First-principles data

Mg$_{4}$N$_{8}$SiSn$_{3}$ (P3m1) by PET-OMAD-S+D3(BJ) (machine-learned potential) → V/N 12.9 Å³ per atom
Mo4S5Se3 (P3m1), neutral Se-on-S antisite (site 5 of 5), 36-atom cell, from the pure elements by PET-OMAD-S+D3(BJ) (machine-learned potential) → energy of formation 0.58 eV
GeO$_{4}$Si (P2$_{1}$), (001) surface plane, 7.0 Å thick by PBE+D3 (remark: doubtful: it includes the strain energy of another functional's geometry) → surface energy 1.52 J/m2
HfO$_{6}$Pb$_{2}$Ti (I4mm), neutral oxygen vacancy defect (next to 1 Hf), 30-site supercell by DFT-PBE → greatest distance moved by any host atom 0.481 Å
Al$_{2}$NP (R3m), (11$\bar{2}$0) surface plane, 5.2 Å thick by DFT-PBE → ionization potential (IP) 5.19 eV
LaLuRh6B4 (P6/mmm) by WC → mean density of states in a window of roughly ±0.4 eV centred on E$_{F}$ 0.381 states/eV per atom
rutile titania, -1% biaxial strain in the (001) plane by DFT-PBEsol → cell parameter a 4.548 Å, c-axis lattice parameter 2.958 Å; vs expt.: unstrained TiO2 (rutile, P42/mnm): a = 4.584, c = 2.953 Å
B$_{8}$N$_{7}$P (Pm), silicon substituting for boron (site 6 of 8), 12.5% Si substitution by DFT-PBEsol → cell parameter a 4.716 Å, b 2.684 Å, c-axis lattice parameter 9.007 Å, mean dopant–neighbour distance over the 4 closest atoms 1.754 Å, relative change in volume per atom 7.048 %
TaMoSe4 (Cm), sheet, 2 layers by DFT (LDA) → cleavage energy E$_{cl}$ 0.42 J/m2
Mo$_{3}$N$_{4}$Ta$_{3}$ (P4mm), (110) surface plane, 6.4 Å thick by r2SCAN+rVV10 → work function 3.67 eV
Ba$_{5}$Si$_{3}$ (P4/ncc) by DFT-PBEsol → E$_{f}$ -0.40 eV atom⁻¹; vs expt.: formation enthalpy = -339.2 kJ/mol (powder, Knudsen effusion vapour pressures)
wurtzite boron nitride, (11$\bar{2}$0) surface plane, 12.7 Å thick by DFT-PBE → ionization potential (IP) 6.69 eV
wurtzite MgSe (P63mc), (11-20) surface, 8.4 Å film by DFT-PBEsol → surface energy 0.46 J/m2
Si4C2SnGe (I-4) by DFT-PBEsol → aggregate shear-wave velocity V$_{S}$ 4.316 km s⁻¹, Debye temperature derived from elastic moduli 567.7 K
Pb$_{4}$S$_{4}$Se$_{3}$Sn$_{4}$Te (R3m) by DFT-PBEsol → E$_{f}$ -0.46 eV atom⁻¹
Sc2S3 (Fddd), Pb substituting for Sc (site 2 of 2), 1 in 16 by HSEsol → theoretical widest band gap in the vicinity of the Fermi level 1.008 eV, theoretical HOMO-LUMO gap 0.000 eV; vs expt.: undoped Sc2S3 (Fddd): band gap = 2.8 eV
orthorhombic germanium(II) sulfide, ultrathin sheet, 1 layer thick by HSE06@PBE → theoretical smallest valence-to-conduction band gap at the same k-point 2.494 eV; vs expt.: bulk GeS (Pnma): smallest direct gap = 1.6 eV (single crystal, room-temperature absorption)
CoFe, thin film exposing the (110) face, roughly 12 Å in thickness, outermost Fe sites occupied by Al by DFT-PBEsol → total magnetic moment per atom 1.50 μB/atom
Al3PAs2 (P3m1), (11-20) surface, 10.0 Å film by HSEsol → electron affinity 4.48 eV
Al$_{5}$As$_{2}$P$_{3}$ (Imm2), (010) surface plane, 9.8 Å thick by DFT-PBEsol → electron affinity 4.75 eV
O$_{8}$Si$_{2}$TiZr (P3) by PET-MAD-S 1.6+D3(BJ) (machine-learned potential) → V/N 19.2 Å³ per atom
Zn3STe2 (P3m1) by HSE06@PBE → theoretical smallest valence-to-conduction band gap at the same k-point 1.234 eV
InTl (R$\bar{3}$m), cadmium substituting for thallium, 25% Cd substitution by DFT-r2SCAN → cell parameter a 3.373 Å, c-axis lattice parameter 16.57 Å, mean dopant–neighbour distance over the 12 closest atoms 3.376 Å, relative change in volume per atom -3.531 %
Al$_{2}$GaN$_{5}$Sc$_{2}$ (Imm2) by PET-OMat-S (machine-learned potential) → Debye temperature derived from elastic moduli 620.0 K